With DFT-PBEsol, we obtain for Co$_{3}$Ni$_{3}$Sn$_{2}$ (R3m) (remark: doubtful: the average over energy may be far from the value at the Fermi level itself, and can even change the other way) an average DOS within approximately ±0.2 eV of the Fermi level of 1.432 states/eV per atom. With SCAN+rVV10, we obtain for HfTiCu3 (P4mm) an average DOS within approximately ±0.2 eV of the Fermi level of 0.350 states/eV per atom, a near-E$_{F}$ spin polarization of -5.06 % and a highest spin magnetic moment among all atomic sites of 0.298 Bohr magnetons. Calculations on MnCrAl$_{6}$ (P4/mmm) with optB88-vdW+SOC yield an average DOS within approximately ±0.2 eV of the Fermi level of 0.267 states/eV per atom, a highest spin magnetic moment among all atomic sites of 1.569 Bohr magnetons and a magnitude of the largest atomic orbital magnetic moment of 0.010 Bohr magnetons. Calculations on Sr$_{4}$Rh$_{2}$Au$_{2}$CN (I4/mmm) with WC yield an average DOS within approximately ±0.2 eV of the Fermi level of 0.305 states/eV per atom. With DFT (LDA), we obtain for LiRuPb$_{2}$O$_{6}$ (I4/m) an average DOS within approximately ±0.2 eV of the Fermi level of 0.348 states/eV per atom. With optB86b-vdW, we obtain for Y$_{3}$CoC$_{4}$ (C2/m) an average DOS within approximately ±0.2 eV of the Fermi level of 0.285 states/eV per atom. Calculations on AlB2-type TaB$_{2}$ (P6/mmm) (+3.6% uniaxial strain along [11-20], other dimensions held) with DFT (r2SCAN) yield an average DOS within approximately ±0.2 eV of the Fermi level of 0.332 states/eV per atom, an average Fermi velocity of 8.724 10⁵ m/s, a strain energy per atom of 20.72 meV per atom and a tension-positive uniaxial stress of 19.06 GPa. Calculations on Fe$_{2}$B (I4/mcm) (-1.2% biaxial strain in the (001) plane) with TM yield an average DOS within approximately ±0.2 eV of the Fermi level of 0.670 states/eV per atom, a near-E$_{F}$ spin polarization of -18.33 % and a highest spin magnetic moment among all atomic sites of 1.870 Bohr magnetons. Measurements on unstrained Fe2B (tetragonal CuAl2-type, I4/mcm) find an ordered moment of 1.9 μB (for Fe). With DFT-PBEsol, we obtain for Cu$_{2}$GeTe$_{3}$ (Imm2) (+1% uniaxial strain along [001], other dimensions held) an average DOS within approximately ±0.2 eV of the Fermi level of 0.180 states/eV per atom, a strain energy per atom of 0.545 meV per atom and a tension-positive uniaxial stress of 0.740 GPa. With mBEEF, we obtain for layered perovskite Sr$_{2}$VO$_{4}$ (-0.75% biaxial strain in the (001) plane) an average DOS within approximately ±0.2 eV of the Fermi level of 0.243 states/eV per atom, a near-E$_{F}$ spin polarization of 99.51 % and a highest spin magnetic moment among all atomic sites of 1.053 Bohr magnetons. With DFT (r2SCAN), we obtain for Ti$_{3}$FeTe$_{6}$ (R-3) an average DOS within approximately ±0.2 eV of the Fermi level of 0.646 states/eV per atom, a modulus of rigidity (Hill average) of 44.09 GPa, a VRH Young's modulus of 105.3 GPa, a second-order elastic constant C$_{11}$ of 106.5 GPa, a second-order elastic constant C$_{12}$ of 26.07 GPa and a second-order elastic constant C$_{13}$ of 37.42 GPa. With hybrid DFT (HSE06), we obtain for Ni$_{3}$Sn$_{2}$Sb (P4/mmm) (remark: doubtful) an average DOS within approximately ±0.2 eV of the Fermi level of 0.249 states/eV per atom. With DFT (LDA), we obtain for MnRhCoGe (F-43m) an average DOS within approximately ±0.2 eV of the Fermi level of 0.406 states/eV per atom, an average Fermi velocity of 4.414 10⁵ m/s, a near-E$_{F}$ spin polarization of 27.32 % and a highest spin magnetic moment among all atomic sites of 3.148 Bohr magnetons. With DFT (r2SCAN), we obtain for NiWSb$_{2}$ (P6$_{3}$/mmc) an average DOS within approximately ±0.2 eV of the Fermi level of 0.383 states/eV per atom, a modulus of rigidity (Hill average) of 67.25 GPa, a VRH Young's modulus of 173.6 GPa, a second-order elastic constant C$_{11}$ of 189.4 GPa, a second-order elastic constant C$_{12}$ of 91.67 GPa and a second-order elastic constant C$_{13}$ of 116.9 GPa. Calculations on Co$_{2}$S (Cmcm) (at 8 GPa) with rev-vdW-DF2 yield an average DOS within approximately ±0.2 eV of the Fermi level of 0.968 states/eV per atom. Calculations on Ti2CoPd2Si4 (P-3m1) (+1.6% uniaxial strain along [11-20], other dimensions held) with DFT (LDA) yield an average DOS within approximately ±0.2 eV of the Fermi level of 0.573 states/eV per atom, a strain energy per atom of 2.901 meV per atom and a tension-positive uniaxial stress of 3.920 GPa.